Simulation summary

| Crystal | Space group | Functional | Volume [Å³ per atom] | expt. |
|---|---|---|---|---|
| Mo6Na2Se3S3 | P21/m | r²SCAN+rVV10 | 19.8 | - |
| Rb3HTe | Pm-3m | r²SCAN+rVV10 | 34.1 | - |
| AgLiSiS3 | Cc | HSE06 | 20.6 | - |
| Rh2AuS4 | P2/m | r²SCAN+rVV10 | 20.8 | - |
| PtPdS4 | P21/c | r²SCAN+rVV10 | 19.6 | - |
| SrSi4O9 | Ima2 | r2SCAN | 14.2 | - |
| Cs2CdSnO4 | I-4 | r2SCAN | 21.2 | - |
| PbTaZr2ScC3 | P63mc | r2SCAN | 15.1 | - |
| Ta2O5 | C2/m | r2SCAN | 13.0 | Ta2O5 (Pmmm): volume = 12.73 Å³/atom (diffraction) |
| NiCoFe2Sb8 | P-1 | r2SCAN | 20.6 | - |
| Al4NiCs2Si2 | I4/mmm | r²SCAN+rVV10 | 23.2 | - |
| MnCoCu2O4 | P2/m | r²SCAN+U | 11.0 | - |
| GaIn12Ag5Zr30 | I422 | r2SCAN | 22.1 | - |
| Zr3N4 | Pnma | r2SCAN | 12.4 | Zr3N4 (I-43d): volume = 10.94 Å³/atom (diffraction) |
| Dy2O3 | Pnma | r2SCAN | 12.7 | Dy2O3 (Ia-3): volume = 15.01 Å³/atom (diffraction) |
| Cd2GeS4 | Fd-3m | r2SCAN | 21.5 | - |
| Ge2WN4 | P63/mmc | r2SCAN | 11.5 | - |
| Ta2SrBaO4N2 | Cmc21 | r²SCAN+rVV10 | 14.0 | - |
| Ru3Mg2LaSi3 | P4/nmm | r2SCAN | 18.5 | - |
| SnCu2Ca | Fm-3m | r2SCAN | 18.1 | - |
| Cu3Se2S | Cmcm | r2SCAN | 18.5 | - |
| RbLi11TaSb3S16 | P21 | r²SCAN+rVV10 | 22.9 | - |
| SrBa2Li6Te6 | R-3 | r²SCAN+rVV10 | 30.2 | - |
| Cd7Mg16Sb2Te23 | P1 | HSEsol | 33.7 | - |